W₃Zr₃C₅ (space group No. 8), (001) biaxial strain, ε = +1% by PBEsol → theoretical band gap 0.00 eV
MoRaF₆ (space group No. 166) by r²SCAN+SOC → theoretical band gap 0.47 eV
Zr₃Sr₂O₈ (space group No. 12), at p = 8 GPa by r²SCAN+D3(BJ)-ATM → theoretical band gap 4.47 eV
C8H18N2O4 (space group C2/m), at 3 GPa by HSE12 → theoretical band gap 7.07 eV
1T-PdSe₂ (space group No. 164), -1.2% uniaxial strain parallel to [0001] by revTPSS → theoretical band gap 0.00 eV [expt.: unstrained PdSe2 (Pbca): band gap 0.4 eV (powder, resistivity)]
wolframite-type NiMoO4 (space group P2/c), spins 120° spiral by LDA → theoretical band gap 0.00 eV [expt.: NiMoO4 (P2/c): band gap 1.7 eV (polycrystal, 295 K, optical reflectance edge)]
Ga₆SbN₂As₅ (space group No. 8) by PBEsol → theoretical band gap 0.00 eV
Sb₃Te₂S₂ (space group No. 12) by r2SCAN → theoretical band gap 0.00 eV
Ru₅W₂ (space group No. 166), (0001) in-plane biaxial strain of +2.4%, no out-of-plane cell relaxation by vdW-DF3-opt1 → theoretical band gap 0.00 eV
SnCdCu₂Te₄ (space group No. 121), +1.5% uniaxial strain parallel to [100] by r2SCAN (remark: doubtful: the gap is so narrow that the bands may be crossed or inverted) → theoretical band gap 0.13 eV
Ir2Rh4Al3Ga3 (space group Pmmm), +2.4% uniaxial strain along [100] by r²SCAN+SOC → theoretical band gap 0.00 eV
PtTaSe₄ (space group No. 164), 0% unlike-species pairs, P3̄m1 ordering by LAK → theoretical band gap 0.00 eV
Co₃Fe₃Mn (space group No. 42) by HSE06 → theoretical band gap 0.00 eV
Y4S3O4 (space group Amm2), at 1.5 GPa by HSE06 → theoretical band gap 3.25 eV
MgHg2STe2 (space group P3m1) by HSE06 → theoretical band gap 0.67 eV
Zn₂MgCl₆ (space group No. 12) by rVV10 → theoretical band gap 3.87 eV
Al₂Pt₂LaAg (space group No. 164) by HSE06 → theoretical band gap 0.00 eV
AgF₂ (space group No. 64), (010) biaxial strain, ε = +1.5% by rVV10 → theoretical band gap 0.00 eV [expt.: unstrained AgF2 (alpha-AgF2, Pbca): band gap 2.2 eV (ceramic, spectroscopic ellipsometry)]
Hf5ZrSe8 (space group P1), +1% uniaxial strain along [001] by SCAN → theoretical band gap 0.00 eV
Cu₂Ta (space group No. 139) by SG4 → theoretical band gap 0.00 eV
C4H10N2O4 (space group P212121) by DD-r²SCANH → theoretical band gap 9.11 eV [expt.: optical gap 5.1 eV (single crystal, UV-vis absorbance and diffuse reflectance edge)]
WSc₆O₁₂ (space group No. 148), +1% uniaxial strain parallel to [11̄00] by PBEsol → theoretical band gap 3.16 eV
BiNiNb₂ (space group No. 11), (010) in-plane biaxial strain of +1%, no out-of-plane cell relaxation by v2-sregTM → theoretical band gap 0.00 eV
AuPt₃Zr₂Hf₂ (space group No. 1) by HSE03 → theoretical band gap 0.00 eV